Calculated properties

With r2SCAN+rVV10, we obtain for gadolinium disulfide (space group P2₁/c, monoclinic) a net moment of 0.0 μB/atom.

With DFT-r2SCAN, we obtain for GdTh₂O₅F (space group P3̄m1, trigonal) a density of 9.22 g/cm³, an energy above competing phases of 5 meV/atom and a cohesive energy of 7.60 eV/atom.

Calculations on RbRuOF₄ (space group P4/mmm, tetragonal) with DFT-r2SCAN yield a largest atomic moment of 1.29 μB, a magnetisation of 0.00 T and a lead of parallel spins over the best other order of -262 meV per magnetic atom.

With r2SCAN+rVV10, we obtain for LaNdGeS (space group I4̄m2, tetragonal) a density of 5.97 g/cm³ and a states at Fermi level of 0.207 per eV per atom.

With r2SCAN+U, we obtain for Bi₂CoO₆ (space group P4₂/mnm, tetragonal) an energy of formation of -1.1 eV/atom.

Calculations on NaMgVO₄ (space group Pc, monoclinic) with DFT-r2SCAN yield a shear modulus of 16 GPa and a Young's modulus of 41 GPa.

Calculations on FeP₂O₆ (space group C2/c, monoclinic) with r2SCAN+U yield a largest atomic moment of 3.48 μB, a magnetisation of 0.00 T and a lead of parallel spins over the best other order of -1 meV per magnetic atom.

Calculations on c-boron nitride with AFQMC on the volume (against r2SCAN) yield a correction by AFQMC to the volume of -0.3 %.

With DFT-r2SCAN, we obtain for ThB4 (space group P4/mbm) an energy of formation of -0.7 eV/atom. As measured, it has a formation enthalpy of -218 kJ/mol, or -0.452 eV/atom.

Calculations on Sr₂MgMn₂As₂O₂ (space group I4/mmm, tetragonal) with DFT-r2SCAN yield a net moment of 0.0 μB/atom.

Calculations on caustic soda (space group Cmc2₁, orthorhombic) with DFT-PBE yield a bulk modulus of 27 GPa.

Calculations on SrNiF₆ (space group R3̄m, rhombohedral) with DFT-HSE06 yield a calculated band gap of 3.9 eV.

Calculations on Na₅InO₄ (space group Cc, monoclinic) with DFT-r2SCAN yield a density of 3.26 g/cm³ and a cohesive energy of 3.44 eV/atom.

Calculations on cerium tetraboride (space group P4/mbm, tetragonal) with DFT-r2SCAN yield an energy of formation of -0.7 eV/atom.

With r2SCAN+U, we obtain for iron dioxide (space group Pa3̄, cubic) a volume of 10 Å³/atom. Experiment gives FeO2 (P1) a volume of 14.21 Å³/atom (diffraction).

Calculations on Lu3H2O3F (space group P3m1) with r2SCAN+rVV10 yield an energy of formation of -3.1 eV/atom.